- triclinic AsF₄ (P1), under 4.5 GPa pressure: rVV10 lattice parameter a 4.575 Å, b-axis lattice constant 4.515 Å, lattice constant c 6.377 Å, crystal density 4.180 g cm⁻³, average nearest-neighbor distance 1.766 Å, distance from arsenic to the closest atom in its first coordination shell 1.731 Å
- tetragonal Cu₄Mg₄AsP₃ (I4mm): rMS-RPBEl (remark: doubtful: the gap is so narrow that the bands may be inverted) harmonic mean of the directional hole effective masses 0.107 m0
- SrLaAgSn (F-43m): DFT (r2SCAN) (remark: doubtful) room-temperature resistivity 49.2 micro-ohm cm
- HfNbS2Te2 (P3m1): rVV10 frequency of the lowest Γ-point optical mode (negative values denote imaginary frequencies) 16.13 cm-1
- GdCuO2 (P63/mmc), at 1.5 GPa: hybrid DFT (HSE06) volume 15.9 Å³/atom
- orthorhombic TiHfPb₂O₆ (Imm2), under 8 GPa pressure: HISS+SOC volume 13.1 Å³/atom
- cubic AlNiGe (F-43m), +1.6% uniaxial deformation along [110]: hybrid DFT (HSE06) frequency of the lowest Γ-point optical mode (negative values denote imaginary frequencies) 203.1 cm-1
- hexagonal-diamond Ge (P63/mmc), +1.2% biaxial strain in the (11-20) plane: DFT (PBEsol) volume 23.4 Å³/atom; vs lab value: unstrained Ge (Fd-3m): volume 22.64 Å³/atom (298 K, diffraction)
- hexagonal Cu₂Ca₂SiGe (P-6m2): DFT (PBEsol) electronic DOS in a window of about ±0.2 eV centered on the Fermi energy 0.795 states/eV per atom
- Ti2PtPdGa2 (P-6m2), at 16 GPa: WC electronic DOS in a window of about ±0.2 eV centered on the Fermi energy 0.571 states/eV per atom
- WTe3Se8 (R-3m), at 4 GPa: r²SCAN+rVV10 frequency of the lowest Γ-point optical mode (negative values denote imaginary frequencies) 50.09 cm-1
- Sc2BiSbO8 (Immm): hybrid DFT (HSE06) volume 12.3 Å³/atom